Within HSEsol, Al$_{2}$YScO$_{6}$ (space group P$\bar{3}$m1, No. 164) is found to have a theoretical energy band gap of 5.56 eV.
TiHfSr$_{2}$O$_{6}$ (space group Fm$\bar{3}$m, No. 225) (+2.4% (001) biaxial strain, out-of-plane dimension fixed) was studied in PBE, where its mean nearest-neighbor separation equals 2.187 Å, its shortest O–neighbor distance in the first coordination shell equals 1.963 Å and its longest O bond length in the first coordination shell equals 2.118 Å.
Within PW91, Cr$_{3}$VSi$_{4}$ (space group R3, No. 146) (+1.6% biaxial strain parallel to (0001)) is found to have a volume of 12.7 Å³ per atom.
Within PBE+D3(BJ), Ge$_{5}$SiN$_{8}$ (space group I$\bar{4}$, No. 82) (+1% biaxial strain parallel to (001)) is found to have an average electron effective mass of 0.24 m_e.
A 2D form of PbI$_{2}$ was studied in PBE (remark: without LO-TO splitting), where its maximum zone-center phonon frequency (no LO-TO splitting) equals 118 cm^-1.
A 2D form of Sn$_{2}$ZrS$_{6}$ (biaxial strain ε$_{∥}$ = +1%) was studied in LAK, where its E$_{vac}$ − E$_{CBM}$ equals 5.61 eV.
T′-La2PdO4 (space group I4/mmm) (at 6 GPa) was studied in r²SCAN (remark: doubtful), where its density of states within about 0.2 eV of the Fermi energy equals 0.254 states/eV per atom.
Within PBE, InTe (space group Fm-3m) (+1% biaxial strain in the (001) plane, other dimensions held) is found to have a lowest ω$_{opt}$(Γ) (< 0 if imaginary) of 66.97 cm^-1.
bcc Pb was studied in PBEsol+D3(BJ) (remark: doubtful: the cell is unstable against strain in DFT), where its stiffness matrix element C11 equals 41.10 GPa, its stiffness matrix element C12 equals 63.16 GPa and its stiffness matrix element C44 equals 26.59 GPa.
GaInZn$_{3}$O$_{6}$ (space group R3m, No. 160) was studied in HSE03, where its theoretical energy band gap equals 2.57 eV. Experimentally, GaInZn3O6 (amorphous) has an optical gap of 2.95 eV (298 K, nominal target composition, film Zn content differs, Tauc plot).
Within optB88-vdW, elpasolite Cs2NaLaCl6 (space group Fm-3m) (remark: doubtful) is found to have a hole eff. mass (directional harmonic avg.) of 1.973 m_e.
AlB$_{7}$N$_{8}$ (space group Cmm2, No. 35) (uniaxial [100] strain of -1.5%, laterally clamped) was studied in MACE-MPA-0+D3(BJ) (machine-learned potential) (remark: doubtful: it relaxed to a cell whose proportions differ from the given one's by over 8%), where its E$_{strain}$ equals 4.381 meV atom⁻¹ and its uniaxial normal stress (compression negative) equals -9.200 GPa.
Within PBEsol, klockmannite CuSe (at 6 GPa) is found to have a dilatation ΔV/V of -6.417 %.
zinc blende CuCl (space group F$\bar{4}$3m, No. 216) (-2% [001] uniaxial strain) was studied in PBE+D4, where its theoretical E$_{g}$^dir equals 0.518 eV. Measurements on unstrained CuCl (F-43m) find an optical gap of 3.2 eV (Z3 exciton absorption).
MoP (space group P$\bar{6}$m2, No. 187) was studied in PBE, where its Debye temperature from elastic constants equals 585.7 K. Experiment gives it a Debye temperature of 573 K (hexagonal WC-type, single crystal, calorimetric, specific heat).
Within non-SCC DFTB (tight binding), orthorhombic tridymite (SiO$_{2}$) (space group C222$_{1}$, No. 20) (-1.2% [100] uniaxial strain) is found to have an E$_{strain}$ of 0.292 meV atom⁻¹ and a uniaxial normal stress (compression negative) of -0.560 GPa.
Within HSE06@PBE, gahnite (Al$_{2}$ZnO$_{4}$) (+1.5% [111] uniaxial strain) is found to have a theoretical E$_{g}$^dir of 5.782 eV.
Within PET-OMat-S (machine-learned potential), In$_{2}$Sc$_{3}$N$_{5}$ (space group Immm, No. 71) (at 10 GPa) is found to have a volume of 11.5 Å³ per atom.
RhLaAs (space group I4$_{1}$md, No. 109) was studied in SCAN, where its density of states within about 0.2 eV of the Fermi energy equals 0.502 states/eV per atom.
cubic PbCsBr$_{3}$ (space group Pm$\bar{3}$m, No. 221) was studied in HSE06, where its theoretical E$_{g}$^dir equals 2.267 eV.
Within PBE, a 2D form of MoWSe$_{4}$ (uniaxial strain of +2.25% in the sheet plane, transverse to the shortest primitive vector) is found to have a lattice constant a of 3.305 Å, a lattice parameter b of 5.879 Å, a mean nearest-neighbor separation of 2.545 Å, a vertical height h between the lowest and highest atoms of 3.328 Å, a shortest W–neighbor distance in the first coordination shell of 2.546 Å and a longest W bond length in the first coordination shell of 2.557 Å.
Within EAM (force field), Cu$_{5}$Ni (space group C2/m, No. 12) (-2.25% biaxial strain parallel to (001)) is found to have a volume of 11.4 Å³ per atom.
hcp Ru (space group P63/mmc) was studied in PBE, where its density of states within about 0.2 eV of the Fermi energy equals 0.772 states/eV per atom and its Fermi velocity averaged over the Fermi surface equals 7.039 10⁵ m/s.
GeGa2Te4 (space group R-3m) was studied in rev-vdW-DF2, where its density of states within about 0.2 eV of the Fermi energy equals 0.545 states/eV per atom.